DFT results

- rock-salt ScN: PET-MAD-S 1.6 (machine-learned potential) B0 202 GPa [measured: bulk modulus 221 GPa (powder, synchrotron XRD in a diamond anvil cell to 53.9 GPa)]
- monoclinic SrBiO3, biaxially strained by +3% in the (001) plane: HSE06@PBE theoretical direct gap Eg,dir 1.719 eV
- NaGaBr4 (Cmcm): PBE+D3(BJ) electron effective mass 0.54 m0
- KScSn2O6 (Amm2), at 4 GPa: DFT-LDA volume per atom 12.6 A^3/atom
- Si7C (P3m1): DFT (PBE) cell length a 3.678 Å, c-axis lattice parameter 12.21 Å, mass density 2.421 g/cm^3, ⟨dNN⟩ 2.191 Å, minimum first-shell coordination distance d_min of C 1.918 Å, distance from carbon to the furthest atom in its first coordination sphere 1.918 Å
- half-Heusler ScNiSb: CHGNet 0.3.0 (machine-learned potential) shear modulus (VRH average) 7.45 GPa, Young's modulus (Voigt–Reuss–Hill average) 21.63 GPa, elastic tensor component C11 85.35 GPa, elastic tensor component C12 70.42 GPa, elastic tensor component C44 7.44 GPa, Hill-averaged Poisson ratio 0.452
- CdInAlO4 (R3m): DFT-LDA theoretical direct gap Eg,dir 1.080 eV
- Ni3Fe (R-3m), +2% biaxial strain in the (0001) plane: DFT (PBEsol) electronic density of states near the Fermi level (within about 0.2 eV) 1.245 states/eV per atom, mean magnitude of the group velocity on the Fermi surface 2.597 10⁵ m/s, spin polarization near the Fermi level -70.34 %, highest spin moment of any atom 2.507 Bohr magnetons, strain energy 11.30 meV/atom, average of the two in-plane principal stresses (tension taken as positive) 8.390 GPa [measured: unstrained Ni3Fe (Pm-3m): ordered moment 2.97 μB (for Fe, neutron diffraction)]
- CdZn2O3 (Imm2), (001) in-plane biaxial strain of +1.5%, no out-of-plane cell relaxation: PET-MAD-S 1.6 (machine-learned potential) lowest zone-center optical phonon frequency (negative if imaginary) 85.52 cm^-1
- Hf4Al2CN (P-3m1): PET-MAD-S 1.6 (machine-learned potential) ΔEf -0.98 eV per atom
- bcc Fe: DFT (PBEsol) Debye temperature from elastic constants 521.4 K [measured: Debye temperature 470 K (α)]
- Sn6As3I2Cl (C2/m), at 0.5 GPa: DFT (PBE) electronic density of states near the Fermi level (within about 0.4 eV) 0.147 states/eV per atom
- Ta2NbCo9 (P-3m1), +1.5% [11-20] uniaxial strain: PET-OMat-S (machine-learned potential) strain energy 2.387 meV/atom, uniaxial stress σ (positive in tension) 4.165 GPa
- In6AlSb7 (R3), biaxially strained by -3.6% in the (0001) plane: DFT (PBE) average of the two in-plane principal stresses (tension taken as positive) -3.356 GPa
- NbWS2Se2 (P-6m2), same cell size and shape as ReWS2Se2: PBE+D3(BJ) ⟨dNN⟩ 2.485 Å, Nb-site bond length averaged over the 6 nearest neighbours 2.563 Å
- 1T-SnSe2 (P-3m1): DFT-LDA volume per atom 24.5 A^3/atom [measured: volume 25.74 Å³/atom (diffraction)]
- Hg2ClI (I4mm), +2% uniaxial strain along [110]: r²SCAN+D3(BJ) theoretical VBM–CBM gap 2.11 eV
- rock-salt CaS: DFT (r2SCAN) (remark: without LO-TO splitting) top zone-centre optical mode 231 cm^-1 [measured: highest zone-centre phonon 229 cm⁻¹ (single crystal, infrared reflection)]
- CaCo3VO8 (R-3m): PBE+U net magnetization 0.00 μB per atom
- WCrN2 (P-3m1): DFT (PBEsol) electronic density of states near the Fermi level (within about 0.2 eV) 0.686 states/eV per atom, mean magnitude of the group velocity on the Fermi surface 4.367 10⁵ m/s, highest spin moment of any atom 0.000 Bohr magnetons
- InBN2 (P-4m2), +1.5% uniaxial strain along [110], other dimensions held: HSE06@PBE theoretical direct gap Eg,dir 1.720 eV
- GaAl2AsSb2 (Imm2), external pressure of 4.5 GPa: MACE-MPA-0 (machine-learned potential) volume per atom 25.8 A^3/atom
- BaSr2Sn3O9 (P4/mmm): optB88-vdW hole conductivity effective mass (directional harmonic mean) 1.364 m0
- PdCd3 (Pm-3m): DFT (PBEsol) volume per atom 18.1 A^3/atom
- HfTiN2 (P4/mmm), +0.8% uniaxial strain along [110]: DFT (PBE) lowest zone-center optical phonon frequency (negative if imaginary) 198.3 cm^-1
- NaAg3Fe4F12 (Pm): PBE+U cell length a 5.686 Å, unit-cell edge length b 8.205 Å, c-axis lattice parameter 5.761 Å, ∠(a, c) of the conventional cell 90.20 degrees
- WMoCuAl5 (P4/mmm): SevenNet-l3i5 (machine-learned potential) ΔEf -0.20 eV per atom
- Hf2SnSiO8 (I-4m2), biaxially strained by -1% in the (001) plane: MACE-MPA-0 (machine-learned potential) strain energy 2.596 meV/atom, average of the two in-plane principal stresses (tension taken as positive) -3.452 GPa
- orthorhombic PtSi, (010) in-plane biaxial strain of -2.25%, no out-of-plane cell relaxation: MACE-MPA-0 (machine-learned potential) strain energy 22.86 meV/atom, average of the two in-plane principal stresses (tension taken as positive) -11.56 GPa
- FeTaSe4 (P-6m2): DFT (PBE) net magnetization 0.26 μB per atom
- Ga4Al2P5As (Cm), biaxially strained by -1% in the (001) plane: GFN1-xTB (tight binding) volume per atom 21.9 A^3/atom
- Sn3S2Se4 (P-3m1), P-3m1 chemical order, 17% hetero-pairs: r²SCAN+D3(BJ) mass density 5.399 g/cm^3, ⟨dNN⟩ 2.655 Å, cell length a 3.771 Å, c-axis lattice parameter 18.38 Å